formula, space group, case, method, average volume per atom [Å³/atom], experiment
TaCoNi2, No. 123, -, HSE06, 11.8, -
SbS, No. 164, +0.5% (0001) biaxial strain, rVV10, 26.5, -
Co3RuNi4Si4, No. 8, -, PBEsol, 10.9, -
NaUO4, No. 166, -, SevenNet-l3i5 (machine-learned potential), 13.9, volume 13.28 Å³/atom (diffraction)
Pd5SnPb, No. 123, +1% [001] uniaxial strain, PBEsol, 17.5, -
Sc4SbTe4, No. 12, +2% [001] uniaxial strain, PBEsol, 26.8, -
BaGa2B2Se7, No. 155, -, PBEsol, 32.1, -
tantalum diselenide (TaSe2), No. 160, pressurized to 6 GPa, HSE06+D3(BJ), 18.9, TaSe2 (P63/mmc) at ambient pressure: volume 21.67 Å³/atom (diffraction)
GdAu2Ge2, No. 139, -, PET-OMat-S (machine-learned potential), 20.7, -
HfZrSnSe6, P3m1, -, PBEsol, 24.4, -
SnZrO3, No. 38, -, PBEsol, 14.2, -
W3MoSe8, No. 187, -, r2SCAN+D3(BJ), 20.5, -